Calculated properties

- tetragonal GaYSiGe [P4/mmm], 2:2 superlattice: r²SCAN volume per atom 19 Å³/atom
- Ca4CdSnPb [R-3m], 2 + 2 superlattice: r²SCAN volume per atom 32 Å³/atom
- orthorhombic CuSrSi2 [Cmcm]: r²SCAN volume per atom 19 Å³/atom
- Zr2Nb2AlGa [P4mm], 1 + 1 superlattice: SCAN volume per atom 19 Å³/atom
- orthorhombic RhLaSr [Cmcm]: BEEF-vdW volume per atom 34 Å³/atom
- rhombohedral SnZnTe2 [R-3m], 1:1 superlattice: r²SCAN volume per atom 28 Å³/atom
- Mg2ZnCdSSe3 [Cm], 1 + 1 superlattice: r²SCAN volume per atom 25 Å³/atom
- zircon-type GdAsO4: PBEsol volume per atom 13 Å³/atom
- tetragonal NiTi2 [I4/mmm]: PET-OMat-S (machine-learned potential) volume per atom 15 Å³/atom; vs expt.: NiTi2 (Fd-3m): volume = 14.94 Å³/atom (diffraction)
- tetragonal Mg2CdTi [P4/mmm]: PBEsol volume per atom 19 Å³/atom
- monoclinic Y4PTeSe2 [P2/m]: PBEsol volume per atom 24 Å³/atom
- trigonal ordered Hf0.5Ti0.5S2 [P-3m1], 4:4 superlattice: r2SCAN+D3(BJ) volume per atom 21 Å³/atom
- monoclinic Ag4Si2TeSSe4 [Cm], 1:1 superlattice: PBEsol volume per atom 24 Å³/atom
- Cs2LuScTe4 [R-3m], 2 + 2 superlattice: PET-OMat-S+D3(BJ) (machine-learned potential) volume per atom 36 Å³/atom
- tetragonal AlS [I4/mmm]: HSE06 volume per atom 17 Å³/atom
- NbMoAs2 [Imm2], 1 + 1 superlattice: PET-MAD-S 1.6 (machine-learned potential) volume per atom 17 Å³/atom